DFT results

Co2Al9 (P21/c) by r²SCAN -> atomic volume 14.7 Å3/atom
NC–Si–NH–Si–CH₃ surface dimer under −1% strain by VASP (PBE, half hole) -> Si 2p chemical shift for the right-hand atom 0.68 eV
Ca₂CuNiN₂ (Pmmm, no. 47) by r²SCAN -> atomic volume 14.9 Å3/atom
NaIrS₂ (R3̄m, no. 166) by HSE -> calculated bandgap 2.16 eV
BaPb (Cmcm, no. 63) by GGA-PBE -> ΔE_f -0.60 eV atom⁻¹; vs experiment: formation enthalpy = -36 kcal/mol (298 K)
Si: silicon with 1 As, 1 F and 2 H added, and 2 Si removed, structure 051e50 by r²SCAN -> E − E_initial -2.43 eV
beta-ZrNiH (Cmcm, no. 63) by r2SCAN+rVV10 -> atomic volume 11.3 Å3/atom; vs experiment: volume = 11.76 Å³/atom (diffraction)
ThSn₂O₄ (I4/mmm, no. 139) by r2SCAN+rVV10 -> D_calc 7.74 g/cm3, E_compound − E_competing phases 74 meV atom⁻¹, atomisation energy per atom 6.11 eV atom⁻¹